Crystal, Space group, Functional, Atomic volume [A^3/atom], measured
MgMn2Se3, P63/mcm, r2SCAN, 20.1, -
Ta3Ni4WTe4, P2/m, r2SCAN+rVV10, 19.3, -
MnGeO3, P6_3/mmc, r2SCAN, 11.0, MnGeO3 (Pbca): volume = 12.20 Å³/atom (diffraction)
NaGaTe2, I-42d, HSE06, 34.2, -
Ir4Si3, R-3m, r2SCAN, 13.9, -
Zr2Sb2O7, P4_2/ncm, r2SCAN, 12.7, -
CoSiTe4, C2/m, r2SCAN+rVV10, 30.0, -
Na4MnO4, Fmm2, r2SCAN+U, 12.9, -
BiGaTiS5, P3, r2SCAN+rVV10, 22.3, -
Sn2RuSe6, P2_1/m, r2SCAN, 25.6, -
FeWBr3Cl3, Cc, r2SCAN+U+rVV10, 26.6, -
TiGeMoS4, P3m1, r2SCAN+rVV10, 18.8, -
GaHfN2, P2/m, r2SCAN, 15.2, -
Ge2SiS6, R-3m, r2SCAN+rVV10, 19.4, -
AgHf2Se4, Fd-3m, r2SCAN+rVV10, 24.3, -
Sc2WN4, P2_1/m, r2SCAN, 14.3, -